First-principles data

tantalum tungsten molybdenum nitride TaWMo2N4 (No. 38) | DFT (PBEsol) | mean atomic volume 10.1 Å³/atom
barium copper sulfide Ba2Cu3S5 (No. 65) | WC | electronic density of states near the Fermi level (within about 0.2 eV) 0.353 states/eV per atom
AsF6Na (No. 148) | PBE0@PBE | computed minimum direct band gap 9.024 eV
SSeV (No. 186) | r2SCAN+D3(BJ)+SOC | electronic density of states near the Fermi level (within about 0.2 eV) 0.480 states/eV per atom | largest local magnetic moment (spin contribution) 1.234 μB | maximum absolute site-resolved orbital moment m_orb 0.014 μB
Br4ClCs2ISn2 (No. 38) | DFT-LDA | computed E_gap 0.57 eV
fcc Ir (Fm-3m), -2.25% uniaxial strain along [111] | MGGAC | electronic density of states near the Fermi level (within about 0.2 eV) 0.878 states/eV per atom | mean Fermi speed 8.031 10⁵ m/s | orientationally averaged unscreened plasma frequency 10.67 eV | bare in-plane plasma frequency ωp,ab 10.65 eV | c-axis unscreened plasma energy 10.71 eV | direction-averaged ρλ 3.789 10⁻¹⁶ Ω m² [measured: Ir (Fm-3m): product of resistivity and mean free path 3.8 10⁻¹⁶ Ω m² (film, 295 K, by Fuchs' model, Fuchs-Sondheimer fit of resistivity against thickness)]
barium copper cadmium sulfide Ba2Cu2Cd2S5 (No. 12), -1% [001] uniaxial strain | DFT (PBEsol) (remark: without LO-TO splitting) | maximum zone-center phonon frequency (no LO-TO splitting) 300 cm-1
H (P63/mmc), at 2 GPa | sX-LDA | minimum optical phonon frequency ω_min at the Γ point (imaginary modes negative) -267.1 cm-1
TiRhPtIn intermetallic (No. 119), fixed ScRhPtIn cell | DFT (r2SCAN) | average distance from each atom to its closest neighbor 2.815 Å | mean bond length between the Ti site and its 12 nearest neighbours 2.892 Å
Zn2GaAl2 intermetallic (No. 10) | DFT (PBEsol) (remark: doubtful: it relaxed to a cell whose proportions differ from the given one's by over 8%) | mean atomic volume 16.4 Å³/atom
Al4As4CdS (No. 160), (0001) in-plane biaxial strain of -0.75% | DFT (PBEsol) | mean atomic volume 23.0 Å³/atom
molybdenum sulfide MoS3 (No. 74), (001) in-plane biaxial strain of -2% | DFT (r2SCAN) | mean atomic volume 19.0 Å³/atom
ordered In0.8Ga0.2N (No. 82) | PBEsol0+SOC | computed minimum direct band gap 1.587 eV [measured: In0.8Ga0.2N (alloy, P63mc): band gap 0.98 eV (film, 10 K, photoluminescence)]
Br4CdCl2IrRb (No. 5) | hybrid DFT (HSE06) | highest Γ-point phonon frequency of the simulation cell 315.8 cm-1 | alloy formation enthalpy from the P312 parent compounds RbCdIrCl6 and RbCdIrBr6 -0.405 meV atom⁻¹
GeK2O4Zn (No. 82) | SevenNet-l3i5 (machine-learned potential) | c44 33.48 GPa | ν_VRH 0.321 | polycrystalline longitudinal elastic wave velocity vl 4.919 km/s | vt (polycrystal) 2.525 km/s | θD from the mean sound velocity 334.6 K
cerium tin oxide CeSnO4 (No. 123), (001) in-plane biaxial strain of -3% | SevenNet-l3i5 (machine-learned potential) (remark: without LO-TO splitting) | maximum zone-center phonon frequency (no LO-TO splitting) 596 cm-1